Computed values

Formula	Symmetry	Case	Theory	Remark	Result	experiment
LiBSiS4	I-4	-	DD-RSH-CAM	-	calculated minimum vertical band gap 4.597 eV	-
ordered Ga0.25Sc0.25In0.5N	Cm	-2% (100) biaxial strain	DFT-r2SCAN	-	calculated minimum vertical band gap 2.148 eV	-
MgNa2SnSSe3	Cm	-	DFT-r2SCAN	-	calculated minimum vertical band gap 1.646 eV	-
BaSb2Al2O7	R32	uniaxial [11-20] strain of +2.4%, laterally clamped	TPSSh	-	calculated minimum vertical band gap 4.416 eV	-
ordered GeS0.5Se1.5	Cm	-2.4% (001) biaxial strain	r2SCANh	-	calculated minimum vertical band gap 2.019 eV	-
TlLi2AsSe4	I-42m	-	DFT-HSE06	-	calculated minimum vertical band gap 1.770 eV	-
Sc2CuAgSe4	I-42m	-	mBJ	-	calculated minimum vertical band gap 1.605 eV	-
In3Al2P3As2	Imm2	-2% biaxial strain in the (001) plane	DFT-r2SCAN	-	calculated minimum vertical band gap 1.283 eV	-
MgGeN2	R-3m	-3% (10-10) biaxial strain	TASK	-	calculated minimum vertical band gap 4.636 eV	MgGeN2 (Pna21): band gap 4.28 eV (film, optical transmittance)
cubic Li3Sb	-	shear strain of +3.6% between the [110] and [001] directions	RS-DDH	-	calculated minimum vertical band gap 2.858 eV	Li3Sb (Fm-3m): smallest direct gap 3.1 eV (film, optical)
Ga4Sb3P	P-43m	-1.5% uniaxial strain along [111]	DFT-HSE06	-	calculated minimum vertical band gap 0.791 eV	-
ordered Cd0.5Zn0.5Se0.25Te0.75	P3m1	-	BEEF-vdW	doubtful: the gap is so narrow that the bands may be crossed or inverted	calculated minimum vertical band gap 0.137 eV	-
NaInGeO4	I-4	-	DFT-HSE06	-	calculated minimum vertical band gap 4.280 eV	-
zincblende AlP	F-43m	-	DFT-HSE06	-	calculated minimum vertical band gap 4.160 eV	smallest direct gap 3.62 eV (experimental value from Madelung's handbook)
Al2GaN3	P3m1	3 GPa	r2SCAN0	-	calculated minimum vertical band gap 5.526 eV	Al2GaN3 (alloy, P63mc): band gap 4.87 eV (film, optical transmittance and reflectance)
Al2GaAs3	P3m1	-2% (10-10) biaxial strain	HLE16	-	calculated minimum vertical band gap 1.526 eV	-
MgAl4As4Se	R3m	-	optB88-vdW	-	calculated minimum vertical band gap 1.617 eV	-
Ti3S5Se	Cm	on the lattice of Hf3S5Se	HSE06+D3(BJ)	-	calculated minimum vertical band gap 0.962 eV	-
orthorhombic GeS	Pnma	uniaxially strained by +0.8% along [001]	rVV10	-	calculated minimum vertical band gap 1.390 eV	unstrained GeS (Pnma): smallest direct gap 1.59 eV (single crystal, 295 K, photoreflectance)
InNaSe2	P-3m1	-	DD-PBE0	-	calculated minimum vertical band gap 1.939 eV	-
WSCl4	P-1	-	HISS	-	calculated minimum vertical band gap 3.236 eV	-
ScNaS2	P-3m1	-	GW (G0W0 from HSE06)	-	calculated minimum vertical band gap 4.597 eV	-
Ag2ScBO4	I-4	on the lattice of Ag2AlBO4	DFT-HSE06	-	calculated minimum vertical band gap 2.899 eV	-
full-Heusler AlFe2Nb	-	ε_biax = +2% in the (110) plane, all other strains zero	LC-ωPBE	-	calculated minimum vertical band gap 5.524 eV; ΔE vs. the undeformed cell 18.67 meV/atom; direction-averaged in-plane stress σ_ip (positive for tension) 12.49 GPa	-